Simulation summary

Within rev-vdW-DF2//r2SCAN+rVV10, Sn(OMe)4 adsorbed on hydroxylated α-Al2O3(0001), with 15.3 bridging OH per nm² (adsorbed as the whole molecule, 0.73 per square nanometre) (remark: not checked against measurements) is found to have an adsorption energy (negative if bound) of -1.83 eV.
Within ωB97M-V//PBE0-D3(BJ), the gas-phase reaction Se(OtBu)2 → Se(OH)(OtBu) + Me2C=CH2 (remark: not checked against measurements) is found to have an activation enthalpy at 298 K (one step) of 224.0 kJ/mol, a Gibbs energy of activation at 298 K and 1 bar (one step) of 217 kJ/mol, a Gibbs energy of activation at 500 K and 1 bar (one step) of 214 kJ/mol and a Gibbs energy of activation at 700 K and 1 bar (one step) of 210 kJ/mol.
Within LAK on r2SCAN geometries, an O atom (bonded to 3 In and 1 Zn at 1.98 to 2.39 Å) in amorphous InGaZnO_x (In/Ga/Zn molar ratio 10/1/1) (melt-quench model no. 1, without defects) (remark: such values missed their lab check; a learned potential made the glass) is found to have a quadrupole coupling C_Q of ¹⁷O of -2.10 MHz.
the C40 VSi2(0001) / 2.8 O atoms per nm² / C40 VSi2(0001) junction (listed from the bottom up, close-packed rows parallel) was studied in LDA + Landauer transport (remark: the same calculation in r2SCAN missed its lab check on sharp joins of pure metals; an idealized interface; its magnetic state is unsure), where its specific resistance of one spin channel alone (spin up) equals 3.53 fΩ m² and its specific resistance of one spin channel alone (spin down) equals 3.53 fΩ m².
OH adsorbed on the O-precovered (10.7 nm⁻²), Al/Ni-terminated NiAl(110) surface (0.94 nm² surface supercell) was studied in RPBE//rev-vdW-DF2 (remark: the same calculation in rev-vdW-DF2 missed its lab check on clean surfaces; the surface itself rearranges; an adsorbed state may be short-lived), where its formation energy (against H2O(g) and H2(g)) equals -0.65 eV and its change in adsorption energy from the clean surface (positive if weaker) equals -0.39 eV.
The etch step (*O)3Si(OH) + H2O(g) + H2O(g) → (*O)2Si(OH)2 + *OH + H2O(g) (H2O breaking the Si-O back bond, with a second H2O as the proton's relay) on hydroxylated (101) surface of α-cristobalite SiO2 with 4.9 single silanol groups nm⁻² (surface unit cell of 1.63 nm²) was studied in rev-vdW-DF2//r2SCAN+rVV10 (remark: r2SCAN+rVV10 missed its lab check on barriers; a better way to the gas may need less; a higher saddle may lie on the way), where its overall barrier (largest rise from any state to a later one, desorption included) equals 1.85 eV.
Within HSE06 ΔSCF on r2SCAN+rVV10 geometries, an O atom (in C2H5O; bonded to C, and to 2 Zn of the surface) of reacted Si(OEt)4 (split into C6H15O3Si (on O and Zn) and C2H5O (on Zn)) on clean amorphous InGaZnO4 (adsorbate coverage of 0.86 per nm²) (remark: not checked against measurements; one small patch, and a learned potential made the glass; other products may be lower) is found to have a core-level O 1s binding-energy shift (relative to O bonded to C and Si in gaseous Si(OEt)4) of -0.58 eV.
The reaction N-H* + Ru(PhEt)(Et-chd) → N-Ru(Et-chd)(PhEt·H)* (Ru(PhEt)(Et-chd) = (1-ethyl-1,4-cyclohexadiene)(ethylbenzene)ruthenium) at a full inhibitor layer of acetic acid (bound by AcOH + NH2* → C2H3O2* + NH3; 4.3 per nm²) on a-Si3N4 with 4.3 NH2/nm² and 4.3 NH/nm² (at a gas pressure of 10 Pa, in a 1.16 nm² simulation cell) was studied in transition-state theory on rev-vdW-DF2//r2SCAN+rVV10 (remark: not checked against measurements; crowded by its periodic images; its edge-sharing tetrahedra may be unusually reactive; one patch of a glass that a learned potential made; the slab has a lower form; with estimated vibrations), where its log10 of the rate constant of the reaction from the adsorbed state in s⁻¹ (250 °C) equals -18.7.
Within PBEsol + Landauer transport, the L12 Al3Sc Σ5 (310)[001] symmetric tilt boundary with Mn replacing Sc (solute concentration per unit boundary area: 0.95 nm⁻²) (remark: the same calculation in r2SCAN missed its lab check on pure metals' clean boundaries; what a magnetic solute adds depends strongly on the functional; may not be converged) is found to have a specific resistance of one spin channel alone (spin up) of 4.20 fΩ m² and a specific resistance of one spin channel alone (spin down) of 3.71 fΩ m².
the formation of SiI2* and Me-amd* from SiI2N(C(CH3)(NCH3))(CH3)* on the Ni-terminated (100) facet of δ-Ni2Si (indexed with b < a < c) (Me-amd: N,N'-dimethylacetamidinate) was studied in harmonic transition-state theory on RPBE//rev-vdW-DF2 (remark: a bond is so stretched that an adsorbate may be little more than its pieces; the barrier may be too low, as DFT didn't follow the whole path), where its log10 of the backward rate constant in s⁻¹ (300 °C, per site at unit coverages) equals 6.8.
Within PBEsol + Landauer transport, the Cu-decorated Σ7(321)/[-111] STGB in fcc-Rh (solute in place of Rh, solute density per area 1.23 nm⁻²) (remark: the same calculation in r2SCAN missed its lab check on pure metals' clean boundaries; may not be converged) is found to have a specific resistance added to the clean boundary's of -0.014 fΩ m², a specific resistance of 0.493 fΩ m², a mean electron reflection probability of 53.1 % and a Landauer conductance per area of 1.077 ×10¹⁵ S/m².
Within HSE06 on r2SCAN geometries, an O atom (bonded to 4 In; 3.38 Å from the defect) at an O vacancy holding one H (charge -1; as H on metal; the missing O was bonded to 1 Ga and 2 Zn; nearest metals In at 1.6 Å, In at 1.8 Å, Zn at 1.9 Å, Zn at 3.5 Å and In at 3.6 Å) in amorphous InGaZnO_x (In/Ga/Zn molar ratio 5/1/3) (remark: such values missed their lab check; a learned potential made the glass; it may ionize in a larger cell; metals trap two of the electrons, and in HSE06 such forms are almost never as stable as charge +1) is found to have a quadrupole coupling C_Q of ¹⁷O of 1.37 MHz.
anatase-type TiO2 with C occupying 1 of the Ti sites in 8 formula units (stress-free, space group P1, the ideal anatase cell's axes a ≤ b) was studied in DFT (LDA) (remark: the same calculation in PBEsol on the r2SCAN+rVV10 structure missed its lab check), where its optical permittivity along a equals 6.23, its optical permittivity along b equals 5.64 and its optical permittivity along c equals 5.54.
Within harmonic transition-state theory on optB88-vdW//rev-vdW-DF2, Si(CH3)(OH)* dissociation into SiCH3* and OH* on Ru(0001) (remark: the same calculation in rev-vdW-DF2 missed its lab check on barriers) is found to have a log10 of the forward rate constant in s⁻¹ (200 °C) of 5.5, a log10 of the forward rate constant in s⁻¹ (300 °C) of 6.8, a log10 of the forward rate constant in s⁻¹ (400 °C) of 7.7 and a log10 of the backward rate constant in s⁻¹ (300 °C, per site at unit coverages) of 8.1.
the reaction Mo(N(CH3)2)4* → Mo(N(CH3)2)3* + N(CH3)2* on Si-terminated tetragonal MoSi2(112) precovered with 15.7 Si per nm² (1.65 nm² surface supercell) was studied in optB88-vdW//rev-vdW-DF2 (remark: the same calculation in rev-vdW-DF2 missed its lab check on clean surfaces' barriers; the barrier may be too high, as the path starts above the reactants' lowest state; the search may have missed a lower arrangement of the layer; the layer is metastable), where its energy of the transition state relative to the gas-phase reactant equals -2.30 eV.
Rb2Zn5Sb4 [Cmcm] (axes b < a < c) was studied in DFT-r2SCAN (remark: without dispersion, so weakly bound layers or chains may lie too far apart), where its lattice constant a equals 12.415 Å, its lattice constant b equals 7.603 Å and its lattice constant c equals 12.475 Å. Measurements on it find a = 12.398, b = 7.552, c = 12.451 Å (200 K, diffraction, on the paper's own axes).
Within HSE06 ΔSCF on r2SCAN geometries, an In atom (neighbours O at 2.12, 2.12, 2.15, 2.30, 2.33 and 2.42 Å; nearest metal In at 3.18 Å; 2.7 Å from the defect) at interstitial H (charge +1; as a hydroxyl; nearest metals In at 2.6 Å, Zn at 2.6 Å, In at 2.7 Å, In at 2.8 Å and Ga at 3.2 Å) in amorphous InGaZnO_x (In/Ga/Zn molar ratio 4/1/1) (remark: not checked against measurements; a learned potential made the glass; without the cell's charged background, about 0.2 eV higher per unit of positive charge) is found to have a core-level In 3d binding-energy shift (relative to its element's mean in the defect-free film) of 0.54 eV.
adsorbed HCOO on Ni(111) was studied in rev-vdW-DF2, where its net Bader charge on the adsorbate equals -0.59 e, its work function change on adsorption (one adsorbate per 0.85 nm²) equals -0.29 eV and its highest harmonic wavenumber of the adsorbate equals 2951 cm-1.
Within G0W0@r2SCAN on r2SCAN+rVV10 geometries, wurtzite-phase AlN ((0001) layer biaxially strained by +1%) (remark: the same calculation in HSE06 missed its lab check) is found to have a calculated band gap of 6.19 eV.
oxygen vacancy (V_O) in amorphous indium gallium zinc oxide with In:Ga:Zn = 1:1:2 (number of atoms: 162, sample index: 6) was studied in HISS + transition-state theory with r2SCAN prefactors (remark: a learned potential made the glass; not checked against measurements), where its activation energy of the defect's diffusivity (charge +2, 100 to 400 °C) equals 1.25 eV and its log10 of the diffusivity's Arrhenius prefactor in cm²/s (charge +2, 100 to 400 °C) equals -0.9.
A molybdenum interstitial defect (Mo_i) in diamond cubic elemental silicon (neutral defects at 1e20 cm⁻³) was studied in r2SCAN + T-matrix and Boltzmann transport (remark: this method missed its lab check), where its lattice thermal conductivity at 300 K (free paths limited by boundaries to 20 nm) equals 11.8 W/(m K), its lattice thermal conductivity at 300 K (free paths limited by boundaries to 100 nm) equals 21.0 W/(m K) and its lattice thermal conductivity at 300 K (free paths limited by boundaries to 1000 nm) equals 33.2 W/(m K).
Within HSE06 (relaxed in HSE06), interstitial O in amorphous Ga-Zn oxide (Ga:Zn = 1:5) (at a site where it rests at charge 0 as a peroxide ion, with O bonded to Zn at 1.93 Å, Zn at 1.95 Å, and O bonded to Zn at 1.95 Å, Ga at 1.98 Å) (remark: a learned potential made the glass; not checked against measurements, and a related check on crystals missed; the RPA puts such levels lower in energy; one site in one model) is found to have a transition level below conduction band (0/-2) of 1.03 eV.
The reaction Si-O + H2 → Si-H + H-O of one molecule with one Si-O bond in organosilicate glass (SiCOH) with CH3/Si = 1 (Si22C22O33H66 model) (single typical site: bond length 1.63 Å, Si under attack with 3 O and 1 C neighbors, departing O with 2 Si neighbors and a bond angle of 133°) was studied in r2SCAN+rVV10 (remark: the glass is a bond-switching model), where its calculated gap of the cell at Γ (before the molecule comes) equals 5.89 eV, its calculated gap of the cell at Γ (with the molecule beside it, before it reacts) equals 5.92 eV, its calculated gap of the cell at Γ (at the transition state) equals 5.11 eV and its calculated gap of the cell at Γ (in the product) equals 5.90 eV.
Within r2SCAN+rVV10, a C atom (in C10H9ClHf; bonded to H, 2 C and Hf; one of 7 alike) of reacted HfCp2Cl2 (split into C10H9ClHf (on W), H (on W) and Cl (on W)) on clean W(110) surface (adsorbate coverage of 0.88 per nm²) (remark: other products may be lower) is found to have a bond length C-H of 1.08 Å, a shortest bond length C-C of 1.41 Å, a longest bond length C-C of 1.42 Å, a bond length C-Hf of 2.55 Å and a height above the adsorbate-free surface's top heavy atom of 4.5 Å.